{"formula": "Pb₄HgSe₅", "sg": "R-3m", "xc": "DFT-r2SCAN", "atomic volume [A^3/atom]": 28}
{"formula": "WPtS₄", "sg": "P-3m1", "xc": "rev-vdW-DF2", "atomic volume [A^3/atom]": 19}
{"formula": "C₂ZnN₂Se₂", "sg": "P2₁/c", "xc": "HSE06+D3(BJ)", "atomic volume [A^3/atom]": 19}
{"formula": "LuCuCoP2", "sg": "I-4m2", "xc": "WC", "atomic volume [A^3/atom]": 14}
{"formula": "Zr₈Co₂N", "sg": "C2/m", "case": "+1.2% [010] uniaxial strain", "xc": "DFT-PBEsol", "atomic volume [A^3/atom]": 18}
{"formula": "Hf3B2", "sg": "P4/mbm", "xc": "MS1", "atomic volume [A^3/atom]": 14}
{"formula": "ordered Cd₀.₂₅Zn₀.₇₅Se₀.₅Te₀.₅", "sg": "R3m", "xc": "DFT-PBEsol", "atomic volume [A^3/atom]": 27}
{"formula": "Ge6Si5C3", "sg": "Cm", "case": "at 2 GPa", "xc": "DFT-r2SCAN", "atomic volume [A^3/atom]": 16}
{"formula": "CI₃F", "sg": "Pnma", "case": "under an applied pressure of 6 GPa", "xc": "PET-MAD-S 1.6+D3(BJ) (machine-learned potential)", "atomic volume [A^3/atom]": 24}
{"formula": "Ba3CaSn2O8", "sg": "P-3m1", "xc": "DFT-r2SCAN", "atomic volume [A^3/atom]": 18}
{"formula": "B19 VPt", "case": "+1.2% [100] uniaxial strain", "observed": "unstrained VPt (P4/mmm): volume = 14.08 Å³/atom (diffraction)", "xc": "TM", "atomic volume [A^3/atom]": 14}
{"formula": "AlB2-type MgB2", "sg": "P6/mmm", "observed": "volume = 9.68 Å³/atom (diffraction)", "xc": "DFT-r2SCAN", "atomic volume [A^3/atom]": 10}
{"formula": "FeV₂S₆", "sg": "C2/m", "case": "-1% [010] uniaxial strain", "xc": "rev-vdW-DF2", "atomic volume [A^3/atom]": 17}
{"formula": "SrGe₂Te₃", "sg": "P-3m1", "xc": "HSE12", "atomic volume [A^3/atom]": 30}
{"formula": "Ca₂LaIn₉", "sg": "I4/mmm", "xc": "SevenNet-l3i5 (machine-learned potential)", "atomic volume [A^3/atom]": 27}
{"formula": "Y₅Sn₃", "sg": "P6₃/mcm", "observed": "volume = 28.03 Å³/atom (diffraction)", "xc": "DFT-PBEsol", "atomic volume [A^3/atom]": 27}
{"formula": "Cs₂NaCoC₆N₆", "sg": "Fm-3m", "xc": "MACE-MPA-0 (machine-learned potential)", "atomic volume [A^3/atom]": 21}
{"formula": "ordered RbO₄I₀.₅Br₀.₅", "sg": "I-4m2", "case": "under an applied pressure of 7.5 GPa", "xc": "DFT-PBEsol", "atomic volume [A^3/atom]": 16}
{"formula": "Sc₃NiCu₂Al₃", "sg": "P-62m", "xc": "AM05", "atomic volume [A^3/atom]": 16}
{"formula": "NbW7", "sg": "P4/mmm", "xc": "BEEF-vdW", "atomic volume [A^3/atom]": 16}
{"formula": "LiGaGeO4", "sg": "I-4", "observed": "LiGaGeO4 (R-3): volume = 12.41 Å³/atom (diffraction)", "xc": "MACE-MPA-0 (machine-learned potential)", "atomic volume [A^3/atom]": 13}
{"formula": "SrRuO3", "sg": "Imma", "case": "+2% biaxial strain in the (010) plane", "observed": "unstrained SrRuO3 (Pnma): volume = 12.08 Å³/atom (diffraction)", "xc": "DFT-PBEsol", "atomic volume [A^3/atom]": 12}
{"formula": "Ti₂ZrRuN₄", "sg": "P-6m2", "xc": "PET-OMat-S (machine-learned potential)", "atomic volume [A^3/atom]": 11}
{"formula": "Zr₅Al₃C", "sg": "P6₃/mcm", "xc": "DFT-PBEsol", "atomic volume [A^3/atom]": 18}
{"formula": "Ni₄CrSe₈", "sg": "F-43m", "xc": "DFT-PBEsol", "remark": "not the ground state", "atomic volume [A^3/atom]": 19}
{"formula": "ZnPbHg6Se8", "sg": "Pm", "xc": "DFT-PBEsol", "atomic volume [A^3/atom]": 29}
{"formula": "MoO3", "sg": "Cmcm", "observed": "MoO3 (Pnma): volume = 12.68 Å³/atom (293 K, diffraction)", "xc": "r2SCAN+rVV10", "atomic volume [A^3/atom]": 12}
{"formula": "V6Cr2Mo3In", "sg": "Immm", "case": "at 3 GPa", "xc": "DFT-PBEsol", "atomic volume [A^3/atom]": 14}
{"formula": "Zr4MoN4", "sg": "I4/m", "case": "+1.5% biaxial strain in the (001) plane", "xc": "PET-MAD-S 1.6 (machine-learned potential)", "atomic volume [A^3/atom]": 13}
{"formula": "Nb₂FeCo₂", "sg": "Immm", "xc": "DFT-PBEsol", "atomic volume [A^3/atom]": 13}
{"formula": "HfTi₂VO₈", "sg": "C222", "case": "-0.8% (100) biaxial strain", "xc": "DFT-PBEsol", "atomic volume [A^3/atom]": 12}
{"formula": "C11b molybdenum digermanide", "observed": "MoGe2 (Pnma): volume = 15.65 Å³/atom (diffraction)", "xc": "WC", "atomic volume [A^3/atom]": 15}